Simulation summary

Experiment gives unstrained ZnO (P63mc) a volume of 11.90 Å³/atom (293 K, diffraction). According to PET-OMAD-S+D3(BJ) (machine-learned potential), wurtzite zinc oxide (-0.5% strain applied along the [1-100] axis) has a volume of 12 Å³/atom. According to DFT-PBEsol, ordered Si<sub>0.5</sub>Sn<sub>0.5</sub> [Pmma] has a shear modulus (Hill average) of 32.81 GPa, a Young's modulus (Hill average) of 83.27 GPa, a Poisson's ratio (Hill average) of 0.269, a Vickers hardness (empirical estimate) of 4.954 GPa, a longitudinal speed of sound in a polycrystal of 4.768 km/s and a transverse speed of sound in a polycrystal of 2.680 km/s. According to r2SCAN+SOC, YAg<sub>2</sub>Al [Fm-3m] has a volume of 20 Å³/atom. At the r2SCAN+rVV10 level, Ge2Bi2STe4 [R3m] (remark: without LO-TO splitting) shows a highest zone-center phonon frequency of 209 cm-1.